Calculated properties

| crystal | symmetry | system | theory | result | measured |
|---|---|---|---|---|---|
| Li2PdO2 | Immm | - | DFT-PBE | cell parameter a 3.026 angstrom; unit-cell edge length b 3.791 angstrom; length of lattice vector c 9.265 angstrom; crystal density 4.758 g/cm3; mean nearest-neighbour (NN) spacing 1.969 angstrom; closest atom–atom distance 1.948 angstrom | a = 2.975, b = 3.74, c = 9.354 Å (diffraction, on the paper's own axes), density = 4.85 g/cm³ (Li2CuO2 type, single crystal, X-ray density, single-crystal X-ray diffraction) |
| TiMoAl₆ | C2/m, No. 12 | tin dopant on an aluminum site (next to 8 Al, 3 Mo and 1 Ti), substituted fraction x = 1/18 | DFT-r2SCAN | cell parameter a 9.282 angstrom; unit-cell edge length b 3.819 angstrom; length of lattice vector c 7.651 angstrom; mean dopant-site bond length (CN = 12) 2.862 angstrom; ΔV_atom/V_atom 2.066 % | - |
| ThCoSi₃ | I4mm, No. 107 | arsenic dopant on a silicon site (5-fold site), substituted fraction x = 1/15 | DFT-r2SCAN | cell parameter a 4.166 angstrom; length of lattice vector c 9.502 angstrom; mean nearest-neighbor distance dNN of the dopant site 2.311 angstrom; ΔV_atom/V_atom 0.987 % | - |
| MgAl2 | Cmcm | - | DFT-PBE | cell parameter a 4.192 angstrom; unit-cell edge length b 12.61 angstrom; length of lattice vector c 4.164 angstrom; crystal density 2.361 g/cm3; mean nearest-neighbour (NN) spacing 2.922 angstrom; closest atom–atom distance 2.909 angstrom | - |
| Al₂CS | R3m, No. 160 | nitrogen dopant on a carbon site, -2% biaxial strain in the (0001) plane (indexed on the ordered cell), 1 in 7 | DFT-PBE | cell parameter a 3.386 angstrom; length of lattice vector c 18.25 angstrom; mean dopant-site bond length (CN = 4) 1.971 angstrom; ΔV_atom/V_atom -0.725 % | - |
| PZT 50/50 | P4mm, No. 99 | - | DFT-PBEsol | cell parameter a 3.989 angstrom; length of lattice vector c 8.438 angstrom | - |
| IrPdGe | P4/nmm, No. 129 | - | DFT-PBEsol | cell parameter a 3.833 angstrom; length of lattice vector c 6.274 angstrom | - |
| Hf₃Ge₃N₈ | Imm2, No. 44 | carbon dopant on a nitrogen site (next to 2 Ge and 2 Hf), doped with 3.12% carbon | DFT-r2SCAN | cell parameter a 5.969 angstrom; unit-cell edge length b 6.247 angstrom; length of lattice vector c 9.053 angstrom; mean dopant-site bond length (CN = 4) 2.165 angstrom; ΔV_atom/V_atom 0.614 % | - |
| aluminum diboride | P6/mmm, No. 191 | - | DFT-PBEsol | cell parameter a 2.999 angstrom; length of lattice vector c 3.262 angstrom | a = 3.005, c = 3.253 Å |
| B1 indium(III) phosphide | - | lead dopant on an indium site, substituted fraction x = 1/16 | DFT-PBEsol | cell parameter a 5.477 angstrom; mean dopant-site bond length (CN = 6) 2.829 angstrom; ΔV_atom/V_atom 1.084 % | - |
| kesterite copper zinc tin sulfide | - | gold dopant on a zinc site, substituted fraction x = 1/4 | DFT-PBEsol | cell parameter a 5.382 angstrom; length of lattice vector c 10.86 angstrom; mean dopant-site bond length (CN = 4) 2.446 angstrom; ΔV_atom/V_atom 0.843 % | - |
| GeSi2N4 | I-42d | - | DFT-PBE | cell parameter a 6.583 angstrom; length of lattice vector c 6.680 angstrom | - |
| Cd₂SSe | P3m1, No. 156 | antimony dopant on a sulfur site, substituted fraction x = 1/9 | DFT-PBE | cell parameter a 4.336 angstrom; length of lattice vector c 6.997 angstrom; mean dopant-site bond length (CN = 4) 2.806 angstrom; ΔV_atom/V_atom 1.977 % | - |
| GaAl₂As₃ | Cm, No. 8 | cadmium dopant on an aluminum site, substituted fraction x = 1/10 | DFT-r2SCAN | cell parameter a 6.983 angstrom; unit-cell edge length b 12.05 angstrom; length of lattice vector c 4.030 angstrom; mean dopant-site bond length (CN = 4) 2.605 angstrom; ΔV_atom/V_atom 1.296 % | - |
| Hf₂TiVO₈ | Cm, No. 8 | nitrogen dopant on an oxygen site (next to 1 Hf, 1 Ti and 1 V), doped with 4.17% nitrogen | DFT-PBEsol | cell parameter a 12.58 angstrom; unit-cell edge length b 3.872 angstrom; length of lattice vector c 6.635 angstrom; mean dopant-site bond length (CN = 3) 1.933 angstrom; ΔV_atom/V_atom 0.166 % | - |
| fcc cobalt | - | - | DFT-PBEsol | cell parameter a 3.477 angstrom; mean nearest-neighbour (NN) spacing 2.459 angstrom; mean Co–neighbor distance (12 nearest neighbors) 2.459 angstrom | a = 3.548 Å (α, fcc, phase not stable at room temperature, measurement temperature unclear) |